Q: What does DFT-r2SCAN give for the (1 0 1̄) surface plane of larnite (Ca₂SiO₄)?
A: The surface formation energy is 1.0 J m-2.

Task: estimate the the study of doping limits (r²SCAN, against HSE06's band edges) result for Li2MgSiTe3Se (space group Pna21).
Answer: E_C − E_F at the n-type doping limit 1.19 eV, Fermi-level limit for hole doping, measured upward from the top of the valence band 0.78 eV and doping limit (lesser of n-type and p-type) 0.78 eV

Task: estimate the DFT-HSE06 result for La5Al3Ti3O18 (space group P-1).
Answer: V/N 12 Å³/atom

Task: estimate the RPBE result for the (112̄1) surface plane of Ru₃LaB₂ (space group P6/mmm) (remark: on (11−21), next to B, La and Ru).
Answer: DFT-RPBE N₂ dissociation barrier starting from the gas-phase molecule 0.23 eV and final-state energy E_FS for N₂ dissociation (adjacent fragments, RPBE) -1.36 eV

Task: estimate the DFT-r2SCAN result for GaZnRbSb₂O₈ (space group P4₂/m).
Answer: modulus of rigidity (G) 49 GPa and modulus of elasticity in tension 130 GPa

Q: What does DFT-r2SCAN give for Cu at infinite dilution in TaZr₃BN₃ (space group Cmcm)?
A: The enthalpy of dissolution per Cu atom is 0.63 eV, the solution energy of Cu at the solubility limit is 0.63 eV, the ΔV per Cu atom is 7.7 Å^3 and the change in heat of solution ΔH_sol on going from the elemental reference to saturation is 0.00 eV.

Task: estimate the DFT-r2SCAN result for Al₂MgO₄ (space group R3m).
Answer: modulus of rigidity (G) 103 GPa and modulus of elasticity in tension 264 GPa
Measurements on Al2MgO4 (Fd-3m) find a shear modulus of 107.8 GPa (293 K, resonant sphere technique). Measurements on Al2MgO4 (spinel, Fd-3m) find a Young's modulus of 275 GPa.

Q: What does a learned potential, on a structure that the potential relaxed and DFT didn't give for Mg₃Sr₃Si₄O₁₄ (space group Cm)?
A: The equilibrium volume V_0 from ML force field relaxation only (no DFT relaxation) is 13.08 Å³/atom, the MLFF formation energy E_form of the MLFF-optimised structure without DFT re-optimisation is -3.297 eV per atom and the MLIP energy above competing phases (MLIP-relaxed structure, no DFT relaxation) is 58 meV per atom.

Task: estimate the r²SCAN+rVV10 result for SnCsTe₂ (space group P4/nmm).
Answer: magnetization M 0.0 μ_B/atom

Task: estimate the DFT-r2SCAN result for the (5 1 1) surface plane of Al₂Cu₃ (space group Cmcm).
Answer: surface formation energy 1.5 J m-2

Task: estimate the r²SCAN+rVV10 result for the H interstitial (Hᵢ) in BeTe (space group F4̄3m).
Answer: H binding energy (one added atom) -2.03 eV, ΔV on adding one H atom 7.5 Å^3 and change in total magnetic moment of the cell on adding one H atom 0.00 Bohr magnetons

Q: What does RPBE give for the (0001) surface plane of TaScN (space group P6₃mc)?
A: The RPBE ΔE_ads(*O) is -3.25 eV.